According to DFT (PBEsol), δ-MoN (space group P6₃mc) has an a-axis length of 5.682 Å, a unit cell dimension c of 5.631 Å, a ρ_calc of 9.280 g cm⁻³, a mean distance to the closest neighbouring atom of 2.134 Å, a minimum first-shell coordination distance d_min of N of 2.121 Å and a maximum distance from N to its first-shell neighbors of 2.202 Å. When it is measured, a = 5.737, c = 5.619 Å (diffraction). When MoN (hexagonal) is measured, the density is 9.18 g/cm³ (theoretical (full) density).
At the GW (G₀W₀@PBE) level, In3AlP4 (space group Cm) shows a calculated minimum direct energy gap of 1.732 eV. In experiments on In3AlP4 (alloy, P63mc), the band gap is 2.05 eV (nanostructure, 300 K, cathodoluminescence).
According to DFT (PBE), HfSi (space group P63/mmc) has a formation energy from the elements of -0.2 eV per atom. Experimentally, HfSi (Pnma) has a formation enthalpy of -142 kJ/mol (298 K).
According to optB88-vdW, AlFeBi₂O₆ (space group P4/mmm) (external pressure of 1.5 GPa) (remark: doubtful) has a net magnetization of 0.2 μ_B/atom.
At the DFT (PBEsol) level, ordered Hf₀.₅Zr₀.₅Se₂ (space group I4̄m2) (remark: without LO-TO splitting) shows a highest phonon wavenumber at q = 0 (without LO–TO splitting) of 205 1/cm.
According to DFT (PBE), ZnSiN₂ (space group P3m1) has a calculated minimum direct energy gap of 0.773 eV.
At the MACE-MPA-0 (machine-learned potential) level, HgAg₅SbO₆ (space group P3̄1c) (ε_biax = -1.2% in the (112̄0) plane) shows a volume per atom of 15 Å³/atom.
At the revPBE+SOC level, Al₄Ba (space group I4/mmm) (+1.5% [001] uniaxial strain) shows a density of states within about 0.2 eV of the Fermi energy of 0.271 states/eV per atom.
At the DFT (PBEsol) level, Os₂RbO₆ (space group Fd3̄m) (ε_biax = -0.75% in the (001) plane) shows a density of states within about 0.4 eV of the Fermi energy of 0.606 states/eV per atom, an energy relative to the unstrained structure of 1.445 meV/atom and an avg. in-plane stress (+ = tension) of -1.883 GPa.
According to revTPSS, CdMgSSe (space group P3m1) (+0.75% biaxial strain in the (0001) plane) has a volume per atom of 26 Å³/atom.
According to DFT (PBE), GaMg₆LiO₈ (space group P4/mmm) (-1% [110] uniaxial strain) (remark: doubtful) has a directionally averaged hole effective mass (harmonic mean) of 1.335 m_0.
At the r²SCAN+rVV10 level, AlGaIn₂N₄ (space group Pm) shows a calculated bandgap energy of 0.9 eV.
At the optB88-vdW level, Al₃LuO₆ (space group R3) (remark: doubtful) shows a directionally averaged hole effective mass (harmonic mean) of 2.342 m_0.
At the r2SCAN meta-GGA level, YH₃ (space group Fm3̄m) (ε_biax = -1.2% in the (001) plane) shows a volume per atom of 9 Å³/atom. Experiment gives unstrained YH3 (P-3c1) a volume of 9.57 Å³/atom (diffraction).
According to r²SCAN+D3(BJ)-ATM, ordered AlP₀.₅As₀.₅ (space group Pmn2₁) has a static ε_r of 10.
According to PET-OMat-S (machine-learned potential), ordered Mg₀.₅Zn₀.₅O (space group R3m) (-1.2% [112̄0] uniaxial strain) has a volume per atom of 12 Å³/atom.